DFT results

wurtzite BP(10-10) surface (P63mc, No. 186), 8.3-Å-thick slab / HSE06@PBE / calculated smallest direct gap: 2.615 eV [observed: BP (F-43m): smallest direct gap = 4.25 eV (film, photo- and electroreflectance)]
Cs2 H5 N1(010) surface (Cm, No. 8), 8.8-Å-thick slab / sX-LDA / calculated smallest direct gap: 3.048 eV
H1 O1 Se1 Y1(010) surface (P21/m, No. 11), 11.8-Å-thick slab / HSE06 / calculated smallest direct gap: 3.486 eV
ScIrO4 (P21/c), (010) surface, 7.6 Å film / HSE06 (remark: doubtful) / calculated smallest direct gap: 0.508 eV
Li2 O3 Ta1(010) surface (C2/m, No. 12), 13.2-Å-thick slab / HSE06 / calculated smallest direct gap: 2.013 eV
La2 O6 U1 (P-3m1, No. 164) / HISS+SOC / calculated smallest direct gap: 3.895 eV
ullmannite-type IrBiSe(001) surface, 6.3-Å-thick slab / r2SCAN+D3(BJ)-ATM / calculated smallest direct gap: 0.472 eV
Mg1 O2 Zn1, (001)-cut slab, film thickness ~12 Å, {110}-oriented with respect to the parent cubic axes / HSE06@PBE / calculated smallest direct gap: 2.889 eV
Br4 I2 K2 Te1(001) surface (C2/m, No. 12), 6.4-Å-thick slab / GAM / calculated smallest direct gap: 2.239 eV
Al3 Ga1 In1 P5 (Imm2, No. 44) / sX-LDA / calculated smallest direct gap: 1.886 eV
Hf2PtSe4Te2 (Cm), sheet, 2 layers / HISS / calculated smallest direct gap: 1.018 eV
PbAt2 (P63mc), sheet, 1 layer / HISS+SOC / calculated smallest direct gap: 1.627 eV
S10 Ti2 Zr3 (C2/m, No. 12) / HISS / calculated smallest direct gap: 1.567 eV / hole mass (harmonic mean over directions): 0.702 m_e
Br6 Cu2 Te1 (R-3, No. 148), two-dimensional crystal, layer count 2 / HSE06+D3 / calculated smallest direct gap: 2.631 eV / hole mass (harmonic mean over directions): 3.011 m_e
K1 Rh1 Te2(10-10) surface (P-3m1, No. 164), 10.6-Å-thick slab / HSE03+SOC / calculated smallest direct gap: 0.735 eV
As1 Br1 Cd1 Hg1 (Pmma, No. 51), two-dimensional crystal, layer count 2 / HSE06+D3 / calculated smallest direct gap: 2.084 eV
BaBi2O4 (R-3m), sheet, 1 layer / r2SCAN+rVV10 / calculated smallest direct gap: 3.552 eV
Cu2 S3 Si1(110) surface (Cmc21, No. 36), 5.4-Å-thick slab / r2SCAN / calculated smallest direct gap: 1.318 eV [observed: bulk Cu2 S3 Si1 (Cc): band gap = 2.56 eV (powder)]
Al1 As2 B2 P1(100) surface (Imm2, No. 44), 8.8-Å-thick slab / HSE12s / calculated smallest direct gap: 1.490 eV
Al2 As5 B2 In1(11-20) surface (R3m, No. 160), 7.6-Å-thick slab / HISS / calculated smallest direct gap: 1.900 eV
ZnSnBi2 (I-42d), (110) surface, 9.1 Å film / HSE06 / calculated smallest direct gap: 0.645 eV
As2 Ca2 Ra1(11-20) surface (P-3m1, No. 164), 4.9-Å-thick slab / HSE06 / calculated smallest direct gap: 1.674 eV
Ba2 Li3 N4 Ta1(001) surface (C2/c, No. 15), 4.8-Å-thick slab / HSE06 / calculated smallest direct gap: 1.922 eV
As1 B4 P1 Sb2(11-20) surface (R3m, No. 160), 8.7-Å-thick slab / r2SCAN / calculated smallest direct gap: 0.679 eV